Calculated properties

TaP (P-6m2, no. 187) by r²SCAN -> density of states within about 0.2 eV of the Fermi level 0.142 states/eV per atom, shear modulus (Hill average) 132.2 GPa, Young's modulus (Hill average) 328.1 GPa, elastic constant C11 307.9 GPa, elastic constant C12 122.7 GPa, elastic constant C13 159.3 GPa
B2 MnPt (Pm-3m) by optB86b-vdW (remark: not the ground state) -> density of states within about 0.2 eV of the Fermi level 0.610 states/eV per atom, mean Fermi velocity 5.771 10⁵ m/s, spin polarisation near the Fermi level -42.49 %, largest spin moment on one atom 3.841 μB; vs observed: MnPt (P4/mmm): ordered moment = 4.3 μB (powder, for Mn, 295 K, neutron diffraction)
HfNbSe4, isolated sheet, -0.5% uniaxial strain in its plane, at right angles to a shortest lattice vector by GGA-PBEsol (remark: doubtful) -> density of states within about 0.2 eV of the Fermi level 0.428 states/eV per atom
D022 NbPd3 (I4/mmm), -1.6% biaxial strain in the (100) plane by vdW-DF-C09 -> density of states within about 0.2 eV of the Fermi level 0.487 states/eV per atom, mean Fermi velocity 4.515 10⁵ m/s